Within GW (G0W0 from PBE), cubic rubidium fluoride (F-43m) is found to have a theoretical bandgap of 8.12 eV. Experiment gives RbF (rocksalt, Fm-3m) a band gap of 10.5 eV (80 K, direct, Γ15(3/2)-Γ1 interband threshold, optical absorption).

orthorhombic TaWMo2S8 (Pmm2) (under uniaxial strain of +1.2% in the [100] direction) was studied in PBE+D3(BJ), where its average DOS within approximately ±0.4 eV of the Fermi level equals 0.216 states/eV per atom, its ΔE vs. the undeformed cell equals 1.597 meV per atom and its uniaxial stress (tension positive) equals 2.474 GPa.

LaYO3 (P-3m1) (+3% biaxial strain in the (0001) plane) was studied in PET-OMat-S (machine-learned potential), where its ΔE vs. the undeformed cell equals 18.19 meV per atom and its mean in-plane stress σ∥ (positive = tensile) equals 6.165 GPa.

Within PET-MAD-S 1.6 (machine-learned potential), Sr2AsH (P4/mmm) is found to have an atomic volume of 26.3 Å^3/atom.

monoclinic Pd2Ni3 (C2/m) (ferromagnetic) was studied in revPBE, where its theoretical bandgap equals 0.00 eV.

Within PBEsol, Mg3CTe (Pm-3m) is found to have a lowest ω_opt(Γ) (< 0 if imaginary) of 117.3 cm^-1.

orthorhombic CsNC (Amm2) was studied in MACE-MPA-0 (machine-learned potential) (remark: without LO-TO splitting), where its highest optical phonon frequency at Γ equals 2128 cm^-1.

Within PBEsol, trigonal Ga5AlN6 (P3m1) (under uniaxial strain of +0.5% in the [11-20] direction) is found to have an atomic volume of 11.2 Å^3/atom.

monoclinic Sr2MnO3 (C2/c) was studied in PBE+U, where its a-axis lattice constant equals 5.765 angstrom, its unit-cell parameter b equals 11.18 angstrom, its lattice parameter c equals 12.09 angstrom and its lattice angle β of the conventional cell equals 94.10 deg.

Within PBEsol, orthorhombic SrCdAsI (Pmm2) is found to have an atomic volume of 40.6 Å^3/atom.

Within r²SCAN, CsCl-type PdLi (Pm-3m) (remark: without LO-TO splitting) is found to have a highest optical phonon frequency at Γ of 385 cm^-1.

A 2D sheet of SnSSe (biaxially strained in plane by +1%) was studied in HSE06@PBE (remark: doubtful), where its electron affinity (EA) equals 5.17 eV.

Within MACE-MPA-0 (machine-learned potential), tetragonal RbMgScN2 (P-4m2) is found to have a lowest ω_opt(Γ) (< 0 if imaginary) of 20.06 cm^-1.

rhombohedral La2AlGaO6 (R-3) (pressurized to 10 GPa) was studied in MACE-MPA-0 (machine-learned potential), where its atomic volume equals 11.1 Å^3/atom.

Within PBE, tetragonal yttrium dicarbide (+1% (100) biaxial strain) is found to have a lattice parameter c of 6.253 angstrom, a mass density of 4.417 g/cm3, an average nearest-neighbour interatomic distance of 1.694 angstrom, a smallest first-neighbour distance of carbon of 1.304 angstrom, a maximum first-shell C–neighbour separation r_max of 1.304 angstrom and an out-of-plane strain ε⊥ for the (100) orientation of -0.580 %. In experiments on unstrained YC2 (I4/mmm), a = 3.677, c = 6.188 Å (diffraction) and the density is 4.58 g/cm³ (X-ray density).

monoclinic Zr2TiPtSi4 (Pm) (-1% (001) biaxial strain) was studied in PBEsol, where its atomic volume equals 16.1 Å^3/atom.

Within PW91, rhombohedral SnPbSi6 (R3m) is found to have a lowest ω_opt(Γ) (< 0 if imaginary) of 43.67 cm^-1.

Within PET-OMAD-S (machine-learned potential), monoclinic Al4PAs2Sb (Cm) is found to have a heat of formation of -0.36 eV atom⁻¹.

Within LDA, orthorhombic FeNiB2 (Amm2) (-0.5% (001) biaxial strain) is found to have a magnetic moment per atom of 0.25 μ_B/atom.

Within optB88-vdW, CsAu2Cl3 (Cmcm) (remark: doubtful: it includes the strain energy of another functional's geometry) is found to have a heat of formation of -0.83 eV atom⁻¹.

Within PBEsol, orthorhombic MgHf2O5 (Cmcm) is found to have an a-axis lattice constant of 3.935 angstrom, a unit-cell parameter b of 10.26 angstrom, a lattice parameter c of 10.36 angstrom, a mass density of 7.329 g/cm3, an average nearest-neighbour interatomic distance of 2.008 angstrom and a smallest first-neighbour distance of hafnium of 1.966 angstrom.

tetragonal AgLi2F3 (I4/mmm) was studied in PET-MAD-S 1.6 (machine-learned potential), where its atomic volume equals 11.7 Å^3/atom.

hexagonal yttrium monoaluminate (P6_3/mmc) was studied in revPBE (remark: doubtful: it includes the strain energy of another functional's geometry), where its heat of formation equals -3.21 eV atom⁻¹. Measurements on YAlO3 (perovskite, Pnma) find a formation enthalpy of -1813.4 kJ/mol (298 K).

PtNi3Si4 (Pmc21) (+2% uniaxial strain along [100]) was studied in PBE, where its atomic volume equals 13.0 Å^3/atom.